First-principles data

Compound, Space group, System, Method, Remark, Result, experiment
tetragonal ordered Cs₀.₅Na₀.₅MgSb₀.₂₅As₀.₇₅, I4mm, -2.4% biaxial strain in the (001) plane, PET-OMAD-S (machine-learned potential), -, elastic strain energy 6.244 meV per atom; mean in-plane stress σ_∥ (positive = tensile) -1.455 GPa, -
monoclinic Ta₂GaTiC₄, P2/m, -, rVV10, -, calculated band gap 0.00 eV, -
rhombohedral MoVTi₂C₄, R3m, -, SevenNet-l3i5 (machine-learned potential), -, polycrystalline shear modulus in the Voigt-Reuss-Hill approximation 86.02 GPa; modulus of elasticity (Hill average) 233.5 GPa; c11 452.1 GPa; c12 172.0 GPa; c13 192.3 GPa; c33 431.9 GPa, -
tetragonal MoTi₃, P4/nmm, -, MACE-MPA-0 (machine-learned potential), -, V/N 16.8 Å^3/atom, -
tetragonal Ag₃AsS₄, I4̄2m, -, SevenNet-0 (machine-learned potential), -, lowest zone-centre optic mode frequency (negative when imaginary) 16.25 cm-1, -
orthorhombic ordered TiAuIn₀.₅Ga₁.₅, Fmmm, -, r2SCAN+SOC, -, "near-Fermi-level density of states (DOS, window half-width ≈ 0.4 eV) 0.470 states/eV per atom; energy of mixing ΔE_mix (reference states: TiAuIn₂ and TiAuGa₂, both in space group P4/mmm) 30.46 meV per atom", -
rhombohedral GaTiN₂, R3m, -, r²SCAN, -, formation energy per atom -1.06 eV per atom, -
hexagonal CdTe, P6₃/mmc, -, MACE-MPA-0 (machine-learned potential), -, V/N 29.1 Å^3/atom, CdTe (F-43m): volume 34.01 Å³/atom (diffraction)
LuCuO2, P63/mmc, -, r²SCAN, -, unit-cell edge length a 3.427 angstrom; c-axis lattice parameter 11.38 angstrom; mass per unit volume 7.762 g/cm3; average nearest-neighbor distance 1.919 angstrom; d_min(Lu–first shell) 2.231 angstrom; longest Lu bond length in the first coordination shell 2.231 angstrom, -
triclinic ordered LaAl₀.₇₅Ga₀.₂₅O₃, P1̄, -, r2SCAN+rVV10, -, V/N 11.0 Å^3/atom, -
monoclinic Mo₂ZrO₈, C2/c, -1% uniaxial strain along [100], GGA-PBEsol, without LO-TO splitting, ω_max(Γ) 1006 cm-1, -
BiTeS, C2/m, -, GGA-PBEsol, -, polycrystalline shear modulus in the Voigt-Reuss-Hill approximation 10.48 GPa; modulus of elasticity (Hill average) 27.69 GPa; Poisson's ratio (Hill) 0.322; longitudinal acoustic velocity (polycrystalline average) 2.426 km/s; polycrystalline transverse sound velocity 1.244 km/s; Debye temperature from elastic wave velocities 133.3 K, -
InGa2AlAs4, P3m1, -, r²SCAN, -, lowest zone-centre optic mode frequency (negative when imaginary) 43.09 cm-1; orientation-averaged phonon thermal conductivity at 300 K 21.47 W m-1 K-1; basal-plane (⊥ c) lattice thermal conductivity at T = 300 K 24.72 W m-1 K-1; mean κ_lat of the monoisotopic crystal at T = 300 K 21.69 W m-1 K-1, -
monoclinic Pt₃PdB₂, Pm, -, GGA-PBEsol, -, calculated band gap 0.00 eV, -
triclinic ordered WOI₃.₅Br₀.₅, P1, -, r2SCAN+rVV10, -, formation energy per atom -0.95 eV per atom, -
Ta6CN2, P312, -, r²SCAN, -, unit-cell edge length a 5.324 angstrom; c-axis lattice parameter 4.920 angstrom; mass per unit volume 15.48 g/cm3; average nearest-neighbor distance 2.161 angstrom, -
monoclinic VW₂S₃Se₃, Cm, -, r²SCAN, -, "near-Fermi-level density of states (DOS, window half-width ≈ 0.2 eV) 0.367 states/eV per atom", -
tetragonal TiScSi, P4/nmm, -, GGA-PBEsol, -, lowest zone-centre optic mode frequency (negative when imaginary) 163.5 cm-1; basal-plane resistivity due to electron-phonon scattering at 300 K 36.03 μΩ·cm; phonon resistivity ρ_ph parallel to c at T = 300 K 118.1 μΩ·cm; e-ph coupling constant 0.342; electron mean free path at 300 K 3.826 nm, -
triclinic SnAgBaNaTe₃S, P1, -, DFT-LDA, doubtful: it includes the strain energy of another functional's geometry, formation energy per atom -0.73 eV per atom, -
trigonal Zn₂Pt₂LaMg, P3̄m1, -, HSE, without LO-TO splitting, ω_max(Γ) 246 cm-1, -
Co2InGe2, P-3m1, -, PET-OMat-S (machine-learned potential), -, polycrystalline shear modulus in the Voigt-Reuss-Hill approximation 33.68 GPa; modulus of elasticity (Hill average) 92.03 GPa; c11 142.8 GPa; c12 84.36 GPa; c13 74.71 GPa; c33 333.9 GPa, -
CuMn2InS4, I-42m, -, r²SCAN, -, lowest zone-centre optic mode frequency (negative when imaginary) 77.56 cm-1, -
La2CoSn, R3m, -, GGA-PBEsol, -, V/N 23.9 Å^3/atom, -
tetragonal Al₃Si₂N₃O₄, I4̄m2, -, MACE-MPA-0 (machine-learned potential), without LO-TO splitting, ω_max(Γ) 957 cm-1, -